Computed values

Calculations on a slab cut parallel to the (110) plane of zirconium monosulfide (≈8 Å thick, S → P substitution at the outermost S sites) with DFT (PBEsol) yield a DOS within ~0.2 eV of E_F of 0.551 states/eV per atom.
With DFT (PBE), we obtain for galena (PbS) [Fm-3m] a lattice constant a of 6.007 Å. In the lab, it shows a = 5.94 Å (300 K).
With MACE-MPA-0 (machine-learned potential), we obtain for La substituting for Th in ThSbTe [P4/nmm] (1 in 8) a substitution energy E_sub of -0.8 eV.
Calculations on the (001) surface plane of diamond cubic silicon (H-terminated 6.8 Å slab) with HSE06@PBE yield a conduction band minimum below the vacuum level of 3.3 eV.
Calculations on a slab cut parallel to the (110) plane of ruthenium aluminide (≈11 Å thick, Al → Si substitution at the outermost Al sites) with DFT (PBEsol) yield a work function φ of 4.9 eV.
Calculations on Sb substituting for Mo (site 4 of 4) in MoSSe [P3m1] (8.33% Sb) with rev-vdW-DF2 (remark: doubtful) yield a net μ_spin per cell of 0.222 Bohr magnetons and a largest local spin magnetic moment μ_spin of 0.081 Bohr magnetons.
Calculations on a neutral O-site vacancy (3-fold site) in HfO₈SiZr₂ [I4̄, no. 82] (vs. pure elements, 24 atoms/cell) with rSCAN (remark: doubtful: it includes the strain energy of another functional's geometry) yield a formation energy E_f of 6.7 eV.
With HSE06 hybrid DFT, we obtain for NiO₆PbSrW [F4̄3m, no. 216] a largest local spin magnetic moment μ_spin of 1.739 Bohr magnetons.
Calculations on the (110) surface plane of CHf₂N [P4/mmm, no. 123] (6.9-Å-thick slab) with r2SCAN meta-GGA yield a work function φ of 2.8 eV.
Calculations on a two-dimensional structure of 2H-SSeW (3 layers thick) with DFT-LDA (remark: doubtful) yield a conduction band minimum below the vacuum level of 3.6 eV.
Calculations on MgO₂Zn [Cmmm, no. 65] with PW91 yield a calculated bandgap of 2.0 eV. When MgO2Zn (alloy, P63mc) is measured, the band gap is 4.5 eV (film).
With SevenNet-0 (machine-learned potential), we obtain for Pb substituting for Al in wurtzite AlP [P63mc] (1 in 18) a substitution energy E_sub of 2.3 eV.
With PBE+D3(BJ), we obtain for a two-dimensional structure of hexagonal gallium telluride (4 layers thick) a ⟨d_NN⟩ of 2.561 Å, an out-of-plane distance between the outermost atoms of 30.13 Å and an average spacing between neighboring layers of 8.373 Å.
With PET-OMAD-S (machine-learned potential), we obtain for the (112̄0) surface plane of SeSn₂Te [R3̄m, no. 166] (8.8-Å-thick slab) a surface formation energy of 0.3 J/m².
Calculations on AlInSe₄Tl₂ [I4̄2m, no. 121] with rev-vdW-DF2 yield an aggregate shear-wave velocity V_S of 1.494 km/s and a Θ_D (elastic) of 163.8 K.
Calculations on a (101) film of PdZn (about 9 Å thick) with DFT (PBE) yield a lattice constant a of 2.914 Å, a b-axis lattice constant of 4.477 Å, a ⟨d_NN⟩ of 2.628 Å and an out-of-plane distance between the outermost atoms of 6.872 Å.